formula & symmetry & case & theory & remark & result & experiment \\
\hline
B20 manganese monosilicide & #198 & (001) facet, 6.7 Å film & DFT-LDA & - & surface energy 2.8 J/m2 & - \\
RuMnO4 & Cmmm & - & MACE-MPA-0 (machine-learned potential) & - & volume 11 Å³/atom & - \\
RbKLa2Te4 & C2/m & - & DFT (PBE) & - & lowest optical phonon at the zone centre (negative if imaginary) 51.79 cm⁻¹ & - \\
VMoN₂ & #164 & (101̄0) facet, 4.8 Å film & DFT-LDA & - & density of states within about 0.2 eV of the Fermi level 0.578 states/eV per atom & - \\
K₂PdO₂ & #71 & (010) facet, 10.5 Å film & DFT (PBEsol) & - & electron affinity 1.9 eV & - \\
Ni2ZnO4 & I41/a & - & r2SCAN meta-GGA & doubtful: it includes the strain energy of another functional's geometry & formation energy -1.3 eV/atom & - \\
ordered W₀.₅Mo₀.₅Si₂ & #67 & (110) facet, 7.8 Å film & r2SCAN meta-GGA & doubtful: it includes the strain energy of another functional's geometry & surface energy 2.6 J/m2 & - \\
TiGeSi & #22 & (110) facet, 4.3 Å film & DFT (PBEsol) & - & density of states within about 0.2 eV of the Fermi level 0.527 states/eV per atom & - \\
ordered ZnGe₀.₅Si₀.₅N₂ & #7 & - & GLLB-SC & - & calculated band gap 4.0 eV & - \\
disilicon dinitride oxide & #36 & antimony incorporated on the silicon sublattice, 1 in 12 & WC & doubtful: it includes the strain energy of another functional's geometry & substitution energy 6.5 eV & - \\
Fe4Co3Pd & Im-3m & neutral Co vacancy, 32-atom cell & DFT (PBEsol) & doubtful & net spin moment of the cell 66.09 μB & - \\
LiAuSn₂ & #164 & (101̄0) facet, 15.0 Å film & DFT (PBEsol) & doubtful & work function 3.9 eV & - \\
ordered In₀.₅Ga₀.₂₅Al₀.₂₅Sb & #121 & - & DFT-LDA & - & volume 31 Å³/atom & - \\
ordered CoSi₀.₂₅Ge₀.₇₅ & #8 & - & DFT (PBEsol) & - & volume 13 Å³/atom & - \\
InGaSe2 & P63mc & sheet, 2 layers & PBE+D3(BJ) & doubtful & hole mass (harmonic mean over directions) 1.985 m_e & - \\
beta-tin nitride & #176 & (0001) facet, 3.4 Å film & DFT (PBE) & - & ionization potential 6.1 eV & Sn3N4 (Fd-3m): ionisation energy = 5.9 eV (film) \\